Task: estimate the r2SCAN result for intermetallic TiNiCuAl (P63mc).
Answer: resistivity ρ at 300 K 61.5 uOhm cm

Task: estimate the r2SCAN result for HfZrGe2As2 (P4mm).
Answer: resistivity ρ at 300 K 20.7 uOhm cm

Task: estimate the r2SCAN result for intermetallic TaTiW2 (Imm2).
Answer: resistivity ρ at 300 K 15.7 uOhm cm

Task: estimate the r2SCAN result for TaW (Cmm2).
Answer: resistivity ρ at 300 K 9.3 uOhm cm

Q: What does PBEsol give for the magnesium scandium hafnium nitride MgScHf2N (P4/mmm)?
A: The resistivity ρ at 300 K is 22.3 uOhm cm.

Q: What does PBEsol give for intermetallic TiW3 (Cmcm)?
A: The resistivity ρ at 300 K is 9.4 uOhm cm.

Task: estimate the PBEsol result for the tantalum zirconium carbide TaZrC2 (Pmmn) (lattice fixed to that of TaNbC2).
Answer: resistivity ρ at 300 K 13.0 uOhm cm

Q: What does PBEsol give for the niobium gold zinc carbide Nb4AuZnC2 (P-6m2) (lattice fixed to that of Nb4AuAlC2)?
A: The resistivity ρ at 300 K is 36.5 uOhm cm.

Q: What does r2SCAN give for the magnesium nickel boride MgNi3B (Pm-3m)?
A: The resistivity ρ at 300 K is 59.1 uOhm cm.

Q: What does PBEsol give for ordered W0.25Mo0.75N (Cmm2)?
A: The resistivity ρ at 300 K is 26.9 uOhm cm.

Q: What does PBEsol give for TiNi2As2 (P-3m1)?
A: The resistivity ρ at 300 K is 43.0 uOhm cm.

Task: estimate the r2SCAN result for intermetallic NaGa4 (I4/mmm).
Answer: resistivity ρ at 300 K 13.6 uOhm cm

Task: estimate the PBEsol result for intermetallic IrAl2 (Fm-3m).
Answer: resistivity ρ at 300 K 8.7 uOhm cm

Task: estimate the r2SCAN result for intermetallic WMo2 (Cmme) (remark: doubtful).
Answer: resistivity ρ at 300 K 6.2 uOhm cm

Task: estimate the PBEsol result for intermetallic La2Al3Sn (Pmm2).
Answer: resistivity ρ at 300 K 43.9 uOhm cm

Task: estimate the r2SCAN result for the scandium palladium antimonide ScPd2Sb (I4/mmm) (remark: doubtful).
Answer: resistivity ρ at 300 K 106.1 uOhm cm

Task: estimate the PBEsol result for intermetallic MgZnIn (F-43m) (lattice fixed to that of MgAuIn).
Answer: resistivity ρ at 300 K 6.8 uOhm cm

Q: What does r2SCAN give for La2SbSe (R-3m) (lattice fixed to that of La2AsSe)?
A: The resistivity ρ at 300 K is 23.3 uOhm cm.

Q: What does r2SCAN give for the yttrium scandium telluride YScTe (P4/nmm)?
A: The resistivity ρ at 300 K is 42.0 uOhm cm.

Task: estimate the PBEsol result for intermetallic Ni2GaZn (P63/mmc).
Answer: resistivity ρ at 300 K 10.1 uOhm cm

Task: estimate the PBEsol result for intermetallic PtTiCuAl3 (Pmm2).
Answer: resistivity ρ at 300 K 26.4 uOhm cm

Q: What does r2SCAN give for the titanium molybdenum aluminum carbide Ti5MoAl2C4 (P3m1)?
A: The resistivity ρ at 300 K is 40.1 uOhm cm.

Q: What does PBEsol give for the tungsten carbide W4C3 (Cmmm) (lattice fixed to that of V4C3)?
A: The resistivity ρ at 300 K is 23.5 uOhm cm.

Task: estimate the r2SCAN result for Y3PdZn3Si2 (P-62m).
Answer: resistivity ρ at 300 K 66.4 uOhm cm

Q: What does r2SCAN give for the tungsten molybdenum silicide W2MoSi (Ama2) (lattice fixed to that of V2MoSi)?
A: The resistivity ρ at 300 K is 9.2 uOhm cm.

Task: estimate the PBEsol result for L12 Cu3Pt.
Answer: resistivity ρ at 300 K 3.4 uOhm cm
Measurements on Cu3Pt (Pm-3m) find a resistivity of 2.7 μΩ cm (298 K, ordered, phonon part only).

Task: estimate the PBEsol result for TiNbV2N4 (P3m1).
Answer: resistivity ρ at 300 K 31.7 uOhm cm

Task: estimate the r2SCAN result for beta-MoNi4.
Answer: resistivity ρ at 300 K 33.6 uOhm cm
Experiment gives it a resistivity of 48 μΩ cm (298 K).

Q: What does PBEsol give for intermetallic BaAgZn2 (R3m)?
A: The resistivity ρ at 300 K is 36.0 uOhm cm.

Q: What does r2SCAN give for Zr4AsC2S (P-6m2)?
A: The resistivity ρ at 300 K is 32.3 uOhm cm.

Task: estimate the r2SCAN result for the scandium indium zirconium carbide ScInZr2C4 (Cmmm) (lattice fixed to that of ScInZr2N4).
Answer: resistivity ρ at 300 K 27.1 uOhm cm

Q: What does r2SCAN give for the titanium silicide Ti2Si (P4/nmm)?
A: The resistivity ρ at 300 K is 45.5 uOhm cm.